Computed values

PET-MAD-S 1.6 (machine-learned potential) gives GaInN2 (space group #156) (-1.2% uniaxial strain along [1-100]) a volume of 13 Å³ per atom.
r2SCAN meta-GGA predicts that C16 NiZr2 has a volume of 18 Å³ per atom. Measurements on it find a volume of 18.32 Å³/atom (diffraction).
DFT (PBE) predicts that Cd4Mg2S7Zn (space group #166) (-2% biaxial strain in the (0001) plane) has a volume of 19 Å³ per atom.
DFT (PBE) gives RuSi (space group P63/mmc) (started as wurtzite) a volume of 17 Å³ per atom.
PBE+D3(BJ) gives In4Te2SeS (space group P3m1) (-0.75% biaxial strain in the (0001) plane) a volume of 31 Å³ per atom.
DFT (PBE) predicts that FMn7NaO7 (space group #156) (remark: not the ground state) has a volume of 14 Å³ per atom.
DFT-LDA predicts that rutile niobium dioxide has a volume of 11 Å³ per atom. As measured, NbO2 (I41/a) has a volume of 11.69 Å³/atom (diffraction).
PBE+D3(BJ) gives Se4TiZr (space group #164) a volume of 22 Å³ per atom. Experiment gives Se4TiZr (P2/m) a volume of 23.13 Å³/atom (diffraction).